Calculated properties

1. germanium(II) telluride(10-10) surface (#194), 11.0-Å-thick slab: PW91 (remark: doubtful) DOS within ~0.2 eV of E_F 0.250 states/eV per atom
2. PdPtCd4Mg2 (#25): DFT (PBE) cell volume per atom 18.9 Å³ per atom
3. ZrO2 (Pca21), neutral O vacancy (3-fold site), 24-atom cell: DFT-LDA theoretical largest gap near E_F 2.635 eV, theoretical E_gap (HOMO-LUMO) 0.772 eV [experimental value: undoped ZrO2 (P21/c): band gap 5.5 eV]
4. CoNiCu (#156): DFT (PBEsol) lattice parameter along the a axis 2.463 Å, unit cell dimension c 6.094 Å, theoretical density 9.399 g cm⁻³, mean distance to the closest neighbouring atom 2.433 Å, minimum distance between any two atoms 2.419 Å
5. Pb3SeTe2(10-10) surface (#164), 7.8-Å-thick slab: DFT (PBEsol) EA 4.14 eV
6. Ta2O5 (Pmmn), (010) surface, 6.5 Å film: DFT (PBE) EA 3.60 eV [experimental value: Ta2O5 (phase not stated): electron affinity 3.3 eV]
7. TaNbWVO8 (#6): DFT-LDA formation energy -2.70 eV atom⁻¹
8. stishovite (silicon(IV) oxide) (#136), (1 1 0) slab, 5.9-Å-thick slab: DFT (PBEsol) ionization energy 8.16 eV [experimental value: SiO2 (amorphous): ionisation energy 9.4 eV]
9. WMoTe4 (#59), isolated sheet, 2 monolayers: HSE06@PBE ionization energy 4.83 eV
10. Al7P2As5 (#160), Sn_As (site 4 of 5), 1 out of 15: DFT (PBEsol) (remark: doubtful: it includes the strain energy of another functional's geometry) substitutional energy 2.41 eV
11. LiAg3C2O6 (#1): HSE06@PBE theoretical band gap E_g 2.30 eV
12. GaAlSb2 (Pmc21), (010) surface, 22.5 Å film: r2SCAN meta-GGA mean distance to the closest neighbouring atom 2.651 Å, height difference between the highest and lowest nuclei in the film 20.61 Å, minimum distance between any two atoms 2.590 Å
13. ZrSc3InGa (P3m1): DFT (PBEsol) (remark: doubtful: it includes the strain energy of another functional's geometry) formation energy -0.43 eV atom⁻¹
14. cubic Laves phase yttrium dialuminide, Ge_Al, 1 out of 16: DFT (PBEsol) substitutional energy -0.26 eV
15. Al3NPSb (Cm), (010) surface, 5.4 Å film: DFT (PBEsol) surface energy 0.80 J/m2
16. ZrSnS4 (#10), isolated sheet, layer count 1: DFT-LDA (remark: doubtful: the gap is so narrow that the bands may be crossed or inverted) theoretical minimum direct band gap 0.764 eV
17. AuP2I (#51): optB88-vdW DOS within ~0.4 eV of E_F 0.596 states/eV per atom
18. Ga3SeS2 (#12), isolated sheet, layer count 1: r²SCAN+rVV10 ionization energy 6.37 eV
19. TaMoS4 (P-6m2): LAK DOS within ~0.4 eV of E_F 0.313 states/eV per atom
20. tungsten(IV) sulfide, P_S in a sheet, 1 out of 24: vdW-DF-cx work function 5.78 eV
21. rock-salt sodium bromide(1 1 0) surface, 8.5-Å-thick slab: HSE06 hybrid DFT EA 2.13 eV [experimental value: NaBr (Fm-3m): electron affinity 0.4 eV (experimental parameter quoted from the review by Poole et al.)]
22. InGa2AlP4(0 1 0) surface (#8), 7.9-Å-thick slab: PBE0@PBE theoretical band gap E_g 2.73 eV
23. lonsdaleite-type elemental tin(10-10) surface, 4.0 Å thick hydrogen-passivated film: DFT (PBE) EA 3.66 eV
24. SnSi2Ge3 (#156), Bi_Sn, 1 out of 4: DFT (PBE) (remark: doubtful: it includes the strain energy of another functional's geometry) substitutional energy 0.80 eV
25. aluminium (#139): DFT (PBE) DOS within ~0.4 eV of E_F 0.400 states/eV per atom
26. HfSnS4(1 1 0) surface (#74), 5.1-Å-thick slab: HSE06@PBE EA 4.48 eV
27. D0a Cu3Al: PET-OMat-S (machine-learned potential) formation energy -0.20 eV atom⁻¹ [experimental value: Cu3Al (phase not stated): formation enthalpy -16.8 kcal/mol (298 K)]
28. SnSiGe2 (#31), V_Sn[0], 32 atoms/cell: DFT (PBEsol) DOS within ~0.4 eV of E_F 0.246 states/eV per atom
29. CaCdS2O8(0 1 0) surface (#38), 10.4-Å-thick slab: vdW-DF2 EA 4.22 eV
30. α-titanium(10-10) surface, 15.1-Å-thick slab: CHGNet 0.3.0 (machine-learned potential) surface energy 0.67 J/m2 [experimental value: Ti (P63/mmc): mean surface energy 1.7 J/m²]
31. YSc2InN4 (I4/mmm), (100) surface, 9.3 Å film: DFT (PBEsol) ionization energy 3.74 eV
32. 1T-stannic selenide, isolated sheet, 3 monolayers: r²SCAN+D3(BJ) cleavage energy E_cl 0.30 J/m2